{"formula": "Zr2CoIr3In2", "sg": "C222", "case": "+2% biaxial strain in the (010) plane", "xc": "r2SCAN+rVV10", "atomic volume [A^3/atom]": 17}
{"formula": "IrCu2", "sg": "Immm", "xc": "r2SCAN meta-GGA", "atomic volume [A^3/atom]": 13}
{"formula": "ZnTe", "sg": "#62", "experiment": "ZnTe (F-43m): volume = 28.22 Å³/atom (diffraction)", "xc": "GGA-PBEsol", "remark": "doubtful: the cell may not be fully relaxed", "atomic volume [A^3/atom]": 32}
{"formula": "ScBiO4", "sg": "#65", "xc": "DFT-LDA", "atomic volume [A^3/atom]": 13}
{"formula": "Pb3Sn2CdTe6", "sg": "C2/m", "xc": "r2SCAN meta-GGA", "atomic volume [A^3/atom]": 33}
{"formula": "TiHf2CN2", "sg": "#107", "xc": "r2SCAN+SOC", "atomic volume [A^3/atom]": 11}
{"formula": "In2Al5P3As4", "sg": "#160", "case": "-4.5% uniaxial strain along [0001]", "xc": "GFN1-xTB (tight binding)", "atomic volume [A^3/atom]": 22}
{"formula": "pyrochlore Lu2V2O7", "case": "at 9 GPa", "xc": "MACE-MPA-0 (machine-learned potential)", "atomic volume [A^3/atom]": 11}
{"formula": "LiHfIrSi", "sg": "#216", "xc": "PET-OMat-S (machine-learned potential)", "atomic volume [A^3/atom]": 15}
{"formula": "CoNiZnSi", "sg": "#216", "xc": "r2SCAN meta-GGA", "remark": "doubtful", "atomic volume [A^3/atom]": 11}
{"formula": "ScIrRhAl", "sg": "#119", "xc": "HSE06 hybrid DFT", "atomic volume [A^3/atom]": 15}
{"formula": "FeSc3N", "sg": "Pm-3m", "xc": "GGA-PBEsol", "atomic volume [A^3/atom]": 16}
{"formula": "LuMgNO", "sg": "#123", "case": "+2% biaxial strain in the (110) plane", "xc": "rSCAN", "atomic volume [A^3/atom]": 12}
{"formula": "HgPtCl6", "sg": "#12", "case": "+3% uniaxial strain along [001]", "xc": "r2SCAN+D3(BJ)", "atomic volume [A^3/atom]": 25}
{"formula": "AgZn5", "sg": "#189", "xc": "PBEsol+D3(BJ)", "atomic volume [A^3/atom]": 14}
{"formula": "V6Mo3ZnW2", "sg": "#71", "xc": "r2SCAN+SOC", "atomic volume [A^3/atom]": 14}
{"formula": "VIrGa", "sg": "#107", "xc": "GGA-PBEsol", "atomic volume [A^3/atom]": 14}
{"formula": "Al2TaNbSe8", "sg": "#71", "xc": "HSE06 hybrid DFT", "atomic volume [A^3/atom]": 23}
{"formula": "MgCd3SeTe2S", "sg": "#6", "xc": "MACE-MPA-0 (machine-learned potential)", "atomic volume [A^3/atom]": 32}
{"formula": "laitakarite (Bi4Se3)", "experiment": "volume = 30.08 Å³/atom (diffraction)", "xc": "vdW-DF3-opt1", "atomic volume [A^3/atom]": 30}
{"formula": "HfZrSnSe6", "sg": "#146", "xc": "rVV10", "atomic volume [A^3/atom]": 27}
{"formula": "AgCu8", "sg": "#139", "xc": "MACE-MPA-0 (machine-learned potential)", "atomic volume [A^3/atom]": 13}
{"formula": "LiAlTe2", "sg": "P3m1", "xc": "HSE06 hybrid DFT", "atomic volume [A^3/atom]": 26}
{"formula": "InGaAl2N4", "sg": "#38", "case": "-1% biaxial strain in the (001) plane", "xc": "r2SCAN meta-GGA", "atomic volume [A^3/atom]": 12}